{"compound": "MgGa2HfO6", "space_group": "#146", "system": "+1.2% [11-20] uniaxial strain", "method": "DFT-HSE06", "calculated band gap [eV]": 5.39}
{"compound": "PtTeO4", "space_group": "#82", "method": "DFT-r2SCAN", "calculated band gap [eV]": 0.56}
{"compound": "rocksalt barium telluride", "system": "at 2 gigapascals", "method": "DFT-PBEsol", "calculated band gap [eV]": 1.27}
{"compound": "gallium tantalate (GaTaO4)", "space_group": "#216", "method": "DFT-HSE06", "calculated band gap [eV]": 6.39, "measured": "GaTaO4 (P2/c): band gap 4.61 eV (powder, diffuse reflectance)"}
{"compound": "Ti2GaN", "space_group": "#166", "system": "at 20 gigapascals", "method": "TM", "calculated band gap [eV]": 0.00}
{"compound": "NaH3N3C3O3Cl", "space_group": "#160", "system": "-1.5% (0001) biaxial strain", "method": "DFT-HSE06", "calculated band gap [eV]": 6.53}
{"compound": "MoWO3", "space_group": "#161", "method": "HSEsol+SOC", "calculated band gap [eV]": 0.00}
{"compound": "BaO", "space_group": "P42/mnm", "method": "DFT-HSE06", "calculated band gap [eV]": 2.88, "measured": "BaO (phase not stated): band gap 3.98 eV (2 K, direct, at X)"}
{"compound": "Rb2HfCl6", "space_group": "P-3m1", "system": "on the lattice of Rb2TiCl6", "method": "GW (G0W0 from HSE06)", "calculated band gap [eV]": 7.17}
{"compound": "RuGe", "space_group": "Pm-3m", "method": "DFT-PBEsol", "calculated band gap [eV]": 0.00, "measured": "RuGe (B20 cubic, P213): band gap 0.15 eV (ceramic, electrical resistivity)"}
{"compound": "WAl5", "space_group": "#167", "method": "HISS", "calculated band gap [eV]": 0.00}
{"compound": "half-Heusler TaPtGa", "system": "-2% [110] uniaxial strain", "method": "DFT-HSE06", "calculated band gap [eV]": 1.37}
{"compound": "Li2CS3", "space_group": "#11", "method": "HISS", "calculated band gap [eV]": 2.75}
{"compound": "Na2CdSnSTe3", "space_group": "Cm", "method": "DFT-HSE06", "calculated band gap [eV]": 0.92}
{"compound": "CsRbSn2Br6", "space_group": "#155", "method": "WC", "calculated band gap [eV]": 0.83}
{"compound": "LiAgTe", "space_group": "#67", "method": "B1WC", "calculated band gap [eV]": 2.69}
{"compound": "ordered In0.8Al0.2As", "space_group": "#160", "method": "DFT-HSE06", "calculated band gap [eV]": 0.68}
{"compound": "Ti2GeSi3", "space_group": "Pmm2", "method": "r²SCAN+SOC", "calculated band gap [eV]": 0.00}
{"compound": "Sc4Au3In", "space_group": "R-3m", "system": "at 4.5 GPa", "method": "DFT-PBEsol", "calculated band gap [eV]": 0.00}
{"compound": "Cu2CdPbS2Se2", "space_group": "Fmm2", "system": "on the lattice of Cu2CdVS2Se2", "method": "HISS", "remark": "doubtful", "calculated band gap [eV]": 0.75}
{"compound": "Ga6P2As3Sb", "space_group": "#115", "system": "+2% (001) biaxial strain", "method": "DFT-HSE06", "calculated band gap [eV]": 1.15}
{"compound": "Ta3MoSiP3", "space_group": "Amm2", "method": "DFT-PBEsol", "calculated band gap [eV]": 0.00}
{"compound": "Sr3Ca3Pt3Ag2Au", "space_group": "#5", "system": "+1.2% (100) biaxial strain", "method": "DFT-HSE06", "calculated band gap [eV]": 0.00}
{"compound": "HfPd6In", "space_group": "#123", "method": "DFT-r2SCAN", "calculated band gap [eV]": 0.00}
{"compound": "SrPdH2", "space_group": "#166", "method": "M06-2X", "calculated band gap [eV]": 3.58}
{"compound": "K2SrGeCl6", "space_group": "#146", "method": "BLYP", "calculated band gap [eV]": 4.01}
{"compound": "BaCu2SiSe2Te2", "space_group": "C2", "method": "optB86b-vdW+U", "calculated band gap [eV]": 0.94}
{"compound": "AuInSn", "space_group": "#166", "method": "DFT-r2SCAN", "calculated band gap [eV]": 0.00}
{"compound": "cubic Mn2FeGa", "system": "-3% (001) biaxial strain", "method": "HSE12", "calculated band gap [eV]": 0.00}
{"compound": "AuAgF6", "space_group": "#148", "method": "DFT-HSE06", "calculated band gap [eV]": 1.36}
{"compound": "NbAg4", "space_group": "#87", "system": "-3% (001) biaxial strain", "method": "PBEsol+DMFT", "calculated band gap [eV]": 0.00}
{"compound": "Hg2Pb5S4Se3", "space_group": "R3m", "method": "DFT-HSE06", "calculated band gap [eV]": 1.13}